With r²SCAN, we obtain for V2Ni in Fmmm, No. 69 a cell volume per atom of 12.1 Å^3/atom.
Calculations on ordered ZnS0.4Se0.6 in Imm2, No. 44 (-1.2% uniaxial strain along [010]) with r²SCAN yield a cell volume per atom of 21.3 Å^3/atom.
With LDA, we obtain for CsTlK2I4 in P2/m, No. 10 a cell volume per atom of 42.3 Å^3/atom.
Calculations on L12 trinickel aluminide (+2.4% biaxial strain in the (110) plane) with EAM (force field) yield a cell volume per atom of 11.4 Å^3/atom.
With HSE06, we obtain for Ta8Si3C in P-3m1, No. 164 a cell volume per atom of 16.6 Å^3/atom.
Calculations on ZrNbZn in I4mm, No. 107 with r²SCAN yield a cell volume per atom of 18.2 Å^3/atom.
Calculations on yttrium monoaluminate in P3m1, No. 156 with r²SCAN yield a cell volume per atom of 12.2 Å^3/atom. In the lab, YAlO3 (P63/mmc) shows a volume of 12.34 Å³/atom (diffraction).
With LDA, we obtain for LiAuH2 in R-3m, No. 166 (-3% uniaxial strain along [11-20]) a cell volume per atom of 9.6 Å^3/atom.
Calculations on NaMgBi in F-43m, No. 216 with PBEsol yield a cell volume per atom of 29.4 Å^3/atom.
With r²SCAN, we obtain for defect chalcopyrite CdGa2S4 in I-4 a cell volume per atom of 22.9 Å^3/atom. In experiments on it, the volume is 22.37 Å³/atom (diffraction).
With PET-OMat-S (machine-learned potential), we obtain for Rb2PI5 in I4mm, No. 107 a cell volume per atom of 47.6 Å^3/atom.
Calculations on AcCuOTe in P4/nmm, No. 129 (+2% biaxial strain in the (001) plane) with TM yield a cell volume per atom of 21.1 Å^3/atom.